DFT results

DD-PBE0 run on rock-salt CaTe finished: calculated energy gap = 2.52 eV; vs experiment: optical gap 4.1 eV
rVV10 run on TeSe2 (C2), -1% [010] uniaxial strain (remark: doubtful: it relaxed to a cell whose proportions differ from the given one's by over 8%) finished: calculated lowest direct band-gap energy E_dir = 0.356 eV
MACE-MPA-0 (machine-learned potential) run on FeB (Cmcm) finished: mean atomic volume = 7.8 A^3/atom; vs experiment: FeB (Pnma): volume 8.23 Å³/atom (300 K, diffraction)
r2SCAN run on YInS3 (Pnma) (remark: doubtful) finished: directionally averaged hole effective mass (harmonic mean) = 0.656 m0
r2SCAN run on TiRhCu (C2/c), +4.5% biaxial strain in the (010) plane finished: mean atomic volume = 14.6 A^3/atom
r2SCAN run on Cu2CdTiSTe3 (Cm) finished: minimum optical phonon frequency ω_min at the Γ point (imaginary modes negative) = 46.98 cm^-1
PBEsol run on rock-salt PbSe, +1.2% equibiaxial strain in (110) finished: minimum optical phonon frequency ω_min at the Γ point (imaginary modes negative) = 32.30 cm^-1
r2SCAN run on ZrTi3Si2Ge2 (Pm) finished: mean atomic volume = 16.1 A^3/atom
PBEsol run on Ta2RuAlN2 (P4/nmm) finished: mass per unit volume = 11.52 g/cm³, mean NN distance = 2.219 Å, unit-cell edge length a = 2.947 Å, lattice parameter c = 17.19 Å, average distance from the Ru site to its first coordination shell = 2.114 Å
PBEsol run on SrCa4O5 (C2/m), +1.6% biaxial strain in the (001) plane, other dimensions held finished: average in-plane stress (σ_xx + σ_yy)/2 (tensile > 0) = 3.921 GPa
PET-MAD-S 1.6 (machine-learned potential) run on A15 Cr3Pt, at a pressure of 3 GPa finished: minimum optical phonon frequency ω_min at the Γ point (imaginary modes negative) = 36.11 cm^-1
optPBE-vdW run on ScGe2SbSe2S3 (Cm) (remark: doubtful) finished: directionally averaged hole effective mass (harmonic mean) = 0.268 m0
PBEsol run on Sr2InBiO6 (C2/m) finished: mean atomic volume = 14.2 A^3/atom
HSE06 run on Hg2GeSiAs4 (I-4), -1% uniaxial strain along [001] finished: strain-induced change in total energy = 0.457 meV atom⁻¹, σ (uniaxial, tension positive) = -0.580 GPa
HSE03+SOC run on LaZnGa (Imm2) finished: calculated energy gap = 0.00 eV
LDA run on Cd3ZnO4 (P-43m), +1% biaxial strain in the (110) plane finished: minimum optical phonon frequency ω_min at the Γ point (imaginary modes negative) = 73.73 cm^-1
HSE06 run on Rb2In2PbSn (P4mm) finished: mean atomic volume = 37.0 A^3/atom
HISS run on InSn (P4/mmm) finished: mean atomic volume = 26.9 A^3/atom
r2SCAN run on W2SiGe (Pmmm) (remark: without LO-TO splitting) finished: highest-frequency Γ mode without LO–TO splitting = 334 cm^-1
r2SCAN run on Y6InBiC2 (Fm-3m) finished: calculated energy gap = 0.00 eV
B3LYP run on Al4SnSiSe2 (I-4) (remark: doubtful: it includes the strain energy of another functional's geometry) finished: E_mix (ref. Al2SiSe and Al2SnSe, both I-42d) = 12.84 meV atom⁻¹
r2SCAN+D3(BJ)-ATM run on CuAlS2 (P63/mmc), +2.4% uniaxial strain along [11-20], other dimensions held finished: strain-induced change in total energy = 3.991 meV atom⁻¹, σ (uniaxial, tension positive) = 2.832 GPa
PET-MAD-S 1.6 (machine-learned potential) run on CsBi2F7 (Cmmm), +1.5% [001] uniaxial strain finished: strain-induced change in total energy = 1.711 meV atom⁻¹, σ (uniaxial, tension positive) = 1.903 GPa
SCAN run on WMoRuNi (Pmmm) finished: density of states within about 0.2 eV of the Fermi energy = 0.535 states/eV per atom, Fermi velocity averaged over the Fermi surface = 5.303 10⁵ m/s